Simulation summary

[r2SCAN meta-GGA] Na2LiPd4In (P4/mmm): volume = 16.9 Å³/atom
[r2SCAN+rVV10] BiSbCl4 (P2_1): volume = 29.4 Å³/atom
[r2SCAN meta-GGA] BeSnB2O5 (P21/c): volume = 10.8 Å³/atom
[r2SCAN meta-GGA] RbZnSb2 (P2_1/c): volume = 35.0 Å³/atom
[r2SCAN+rVV10] La2SnS4 (Cc): volume = 24.3 Å³/atom
[vdW-DF3-opt2] AgCd2NbF6 (R-3), spin-paired calculation: volume = 15.6 Å³/atom
[r2SCAN meta-GGA] Hf3Zr3N (R3): volume = 20.1 Å³/atom
[r2SCAN meta-GGA] LiMg2Ga (Fm-3m): volume = 18.1 Å³/atom; vs experimental value: volume = 17.72 Å³/atom (diffraction)
[DFT (PBEsol)] Y2RuH6 (Fm-3m): volume = 9.7 Å³/atom
[HSE06 hybrid DFT] Rb2Zn3Te4 (Ibam): volume = 34.0 Å³/atom
[r2SCAN meta-GGA] Ta2Os (I4/mmm): volume = 16.6 Å³/atom
[r2SCAN+rVV10] Ta2OsPdSn2 (P-4m2): volume = 19.8 Å³/atom
[r2SCAN meta-GGA] TiPN3 (Cc): volume = 13.3 Å³/atom
[HSE06 hybrid DFT] YGeSbO6 (P312): volume = 12.1 Å³/atom
[r2SCAN meta-GGA] NaLiV2O6 (C2/c): volume = 13.3 Å³/atom; vs experimental value: volume = 13.27 Å³/atom (diffraction)
[r2SCAN meta-GGA] NaYSi2 (Amm2): volume = 22.0 Å³/atom
[r2SCAN meta-GGA] LiWO3(OH) (P-1): volume = 11.6 Å³/atom
[HSE06 hybrid DFT] A-type Y2O3 (P-3m1): volume = 13.5 Å³/atom; vs experimental value: Y2O3 (Ia-3): volume = 15.07 Å³/atom (298 K, diffraction)
[r2SCAN meta-GGA] barium perchlorate (Ba(ClO4)2) (Fddd): volume = 15.6 Å³/atom; vs experimental value: volume = 13.84 Å³/atom (298 K, diffraction)
[optB86b-vdW] sodium antimony disulfide (NaSbS2) (Pm): volume = 23.8 Å³/atom; vs experimental value: NaSbS2 (P-1): volume = 23.95 Å³/atom (diffraction)
[r2SCAN+rVV10] LiPtBi (F-43m): volume = 20.9 Å³/atom
[r2SCAN meta-GGA] SrPtZn (Pnma): volume = 21.8 Å³/atom
[r2SCAN meta-GGA] ZrHg3SiTe (P4/nmm): volume = 25.0 Å³/atom
[r2SCAN+D4] TaI2Cl2 (Immm): volume = 31.1 Å³/atom